First-principles data

As measured, AlN (P63mc) has a volume of 10.43 Å³/atom (diffraction). Calculations on rock-salt aluminium nitride with r²SCAN yield a cell volume per atom of 8 Å^3/atom.
With PET-MAD-S 1.6 (machine-learned potential), we obtain for PdZr$_8$ (space group No. 139) a cell volume per atom of 22 Å^3/atom.
Calculations on Zn$_4$AgInLa$_6$ (space group No. 139) ([001] axis strained uniaxially by +2.4%) with r2SCAN+SOC yield a cell volume per atom of 28 Å^3/atom.
Calculations on Ba2AuAl2 (space group R-3m) with r²SCAN yield a cell volume per atom of 35 Å^3/atom.
With SevenNet-l3i5 (machine-learned potential), we obtain for AsVO$_4$ (space group No. 141) a cell volume per atom of 12 Å^3/atom.
With HSE, we obtain for Al$_2$GaInSb$_2$As$_2$ (space group No. 8) a cell volume per atom of 27 Å^3/atom.
Calculations on ZnAgAuHf (space group No. 216) with WC yield a cell volume per atom of 17 Å^3/atom.
Calculations on MgAgAs-type PtTiGe (+1.5% isotropic strain within the (110) plane) with mBEEF yield a cell volume per atom of 18 Å^3/atom.
In experiments on unstrained GdKTe2 (R-3m), the volume is 35.66 Å³/atom (diffraction). Calculations on GdKTe$_2$ (space group No. 166) ([0001] axis strained uniaxially by +0.8%) with GGA-PBEsol yield a cell volume per atom of 35 Å^3/atom.
Calculations on GaAl$_2$Mo$_3$Sb$_3$ (space group No. 42) with HSE yield a cell volume per atom of 17 Å^3/atom.
With r²SCAN, we obtain for Y4Se3OF4 (space group I4mm) a cell volume per atom of 18 Å^3/atom.
With HSE12, we obtain for Zn$_2$Co$_2$Ge (space group No. 164) a cell volume per atom of 13 Å^3/atom.
With HSE, we obtain for PtRh$_2$ScB (space group No. 123) a cell volume per atom of 14 Å^3/atom.
Experiment gives Ir2Nd (Fd-3m) a volume of 18.33 Å³/atom (diffraction). Calculations on C15 Ir$_2$Nd with GGA-PBEsol (remark: doubtful) yield a cell volume per atom of 18 Å^3/atom.
Measurements on SrGa2O4 (P21/c) find a volume of 14.42 Å³/atom (diffraction). With MACE-MPA-0 (machine-learned potential), we obtain for strontium gallate (SrGa$_2$O$_4$) (space group No. 5) a cell volume per atom of 15 Å^3/atom.
As measured, BaAs2 (Pc) has a volume of 28.99 Å³/atom (diffraction). Calculations on BaAs$_2$ (space group No. 11) with MACE-MPA-0 (machine-learned potential) (remark: doubtful: it relaxed to a cell whose proportions differ from the given one's by over 8%) yield a cell volume per atom of 30 Å^3/atom.